DFT results

Crystal & Symmetry & Case & Method & Result & lab value \\
\hline
BeV₅Nb₂SiB₄(112) surface & P4/mcc, #124 & - & r2SCAN meta-GGA & surface energy per unit area 3.15 J/m^2 & - \\
Ni₅N & I4/m, #87 & - & r2SCAN meta-GGA & atomic volume 10.0 A^3/atom & - \\
VNbO₅ & Pmn2₁, #31 & - & r2SCAN meta-GGA & bulk elastic modulus 124 GPa & - \\
AlInMn₂Ti₄ & P4̄m2, #115 & - & r2SCAN meta-GGA & highest magnetic moment on any atom 3.57 μ_B; J_s 0.00 T; magnitude of the spin polarization at the Fermi level 79 % & - \\
PdDy₂GeO₆ & Imma, #74 & - & r2SCAN meta-GGA & volumetric mass density 8.05 g/cc; decomposition energy ΔE_d (compound minus competing phases) 89 meV per atom & - \\
WMg₂H₈ & I4̄2m, #121 & - & r2SCANh & average H₂ desorption energy for complete release 0.55 eV per molecule; relative mass loss Δm/m_0 on full H₂ removal 3.35 % & - \\
V₈DyO₁₂ & Imm2, #44 & - & r2SCAN+U & volumetric mass density 5.36 g/cc; decomposition energy ΔE_d (compound minus competing phases) 34 meV per atom & - \\
Ag₄Ba₂O₃ & Cmmm, #65 & - & r2SCAN meta-GGA & atomic volume 19.9 A^3/atom & - \\
Ni₂Ag₃O₆(101̄2) surface & P6₃/mcm, #193 & - & r2SCAN meta-GGA & vacuum work function 6.56 eV & - \\
GaCuTi₆ & I4/mmm, #139 & - & r2SCAN meta-GGA & volumetric mass density 5.43 g/cc; decomposition energy ΔE_d (compound minus competing phases) 20 meV per atom; cohesive energy of the solid 4.55 eV/atom; electronic DOS g(E_F) 0.74 per eV per atom & - \\
Sr3CoNbN4 & Pnna & - & r2SCAN meta-GGA & atomic volume 17.1 A^3/atom & - \\
AuCuGe & Cmcm, #63 & - & r2SCAN meta-GGA & volumetric mass density 11.82 g/cc; decomposition energy ΔE_d (compound minus competing phases) 179 meV per atom; cohesive energy of the solid 3.59 eV/atom; electronic DOS g(E_F) 0.29 per eV per atom & - \\
Cs2KCr3H12 & R-3m & - & r2SCAN meta-GGA & bulk elastic modulus 29 GPa & - \\
AlFeYSi₂ & P3m1, #156 & - & r2SCAN meta-GGA & highest magnetic moment on any atom 2.81 μ_B; J_s 0.00 T; magnitude of the spin polarization at the Fermi level 0.00 %; energy gain of the FM state over the most stable alternative spin configuration -145 meV per magnetic atom & - \\
ScAgSn & F-43m & no spin & r2SCAN meta-GGA & atomic volume 22.7 A^3/atom & ScAgSn (P-62m): volume 20.94 Å³/atom (293 K, diffraction) \\
CoTi₂Zr & Cmcm, #63 & - & isotropic Eliashberg theory in r2SCAN & r2SCAN-based critical temperature within the isotropic Migdal–Eliashberg formalism 10.5 K & - \\